DFT results

* TaFe2Pt8 (C2/m): DFT-r2SCAN magnetic moment per atom 0.73 μB/atom
* KAlVF6 (Imma): r²SCAN+U magnetic moment per atom 0.00 μB/atom
* Ba8Au2S (C2/m): DFT-r2SCAN magnetic moment per atom 0.16 μB/atom
* K3Cu2HgF9 (C2): r²SCAN+U magnetic moment per atom 0.00 μB/atom
* Ti5VCo6 (Immm): DFT-r2SCAN magnetic moment per atom 0.57 μB/atom
* La4IrSb (P21/m): DFT-r2SCAN magnetic moment per atom 0.00 μB/atom
* Sc4CoRh3 (P4/mmm): DFT-r2SCAN magnetic moment per atom 0.05 μB/atom
* double perovskite Ba2NiOsO6: r²SCAN+U magnetic moment per atom 0.40 μB/atom; vs measured: Ba2NiOsO6 (P-3m1): saturation moment per atom 0.071 μB (powder, 5 K, SQUID isothermal magnetization)
* La6PtAs2Se3 (C2/m): r²SCAN+rVV10 magnetic moment per atom 0.06 μB/atom
* Cs2AlPu3O12 (C2/m): r²SCAN+U magnetic moment per atom 0.00 μB/atom
* CrMo2Se4S2 (Pc): r²SCAN+rVV10 magnetic moment per atom 0.00 μB/atom
* Pt2O3F2 (P-1): DFT-r2SCAN magnetic moment per atom 0.01 μB/atom